Computed values

At the r2SCAN+rVV10 level, BaHfB2O6 (R-3) shows a formation energy from the elements of -3.25 eV per atom. When Zn2Te3O8 (C2/c) is measured, the formation enthalpy is -1722 kJ/mol (powder, 298.15 K, acid-solution calorimetry in 5 N HCl). At the HSE06 level, zincospiroffite (Zn2Te3O8) shows a formation energy from the elements of -1.17 eV per atom. According to r2SCAN, AuAgS (Cmcm) has a formation energy from the elements of -0.12 eV per atom. According to r2SCAN, RhCa2H5 (I4mm) has a formation energy from the elements of -0.68 eV per atom. At the r2SCAN+rVV10 level, CuBaTe2 (P4/nmm) shows a formation energy from the elements of -1.08 eV per atom. According to r2SCAN+rVV10, ZnTcZrLu (P4mm) has a formation energy from the elements of -0.35 eV per atom. At the r2SCAN level, Sc3Mg (Pm-3m) shows a formation energy from the elements of 0.04 eV per atom. At the r2SCAN+rVV10 level, Ca4SbBr5 (C2/m) shows a formation energy from the elements of -2.03 eV per atom.